Compound  Space group  Method  Remark  Top optical phonon [cm⁻¹]  observed
CoCuF5  C2/c  r²SCAN+U  has imaginary modes; without LO-TO splitting  618  -
rhombohedral In2O3  -  r2SCAN  without LO-TO splitting  611  highest zone-centre phonon = 590 cm⁻¹ (the highest Raman-active mode, of Eg symmetry, at room temperature, by Raman scattering, on a powder)
Pd2V  Immm  r2SCAN  without LO-TO splitting  223  -
BCa2ClO3  P2_1/c  r2SCAN  without LO-TO splitting  1347  -
skutterudite IrP3  Im-3  r2SCAN  without LO-TO splitting  496  -
CaMo2O7  P2_1  r2SCAN  without LO-TO splitting  1006  -
Mg30ZnFeO32  P4/mmm  r²SCAN+U  without LO-TO splitting  631  -
Ba2F18Zn7  P-1  r2SCAN  without LO-TO splitting  516  -
Mg3SSe2  Cc  r²SCAN+rVV10  without LO-TO splitting  336  -
Ca2MgMoO6  C2/m  r2SCAN  without LO-TO splitting  820  -
BaCeO3  Pm-3m  r2SCAN  has imaginary modes; without LO-TO splitting  440  -
AgNO3  R3m  r2SCAN  has imaginary modes; without LO-TO splitting  1331  -
H7Mg3Mn  P6_3/mmc  r2SCAN  has imaginary modes; without LO-TO splitting  1772  -
B2CaLi4O6  Pnnm  r2SCAN  without LO-TO splitting  1393  -
MgMn2SnO6  R3  r²SCAN+U  without LO-TO splitting  627  -
F5GaZr  P2_1/c  r2SCAN  without LO-TO splitting  616  -
F2Nd2OSe  P6_3/m  r2SCAN  without LO-TO splitting  520  -
Ag5Cu2F12  C2/m  r2SCAN  has imaginary modes; without LO-TO splitting  493  -
AsKMn  P4/nmm  r²SCAN+rVV10  without LO-TO splitting  233  -
O3W  P2_1/c  r2SCAN  without LO-TO splitting  1072  -
AgInO8W2  P2/c  r2SCAN  without LO-TO splitting  947  -
AgInO8Se2  C2/m  r2SCAN  without LO-TO splitting  952  -
C3GaZr4  P6_3/mmc  r2SCAN  without LO-TO splitting  626  -
shandite-type Co3InS2Sn  -  r2SCAN  without LO-TO splitting  424  -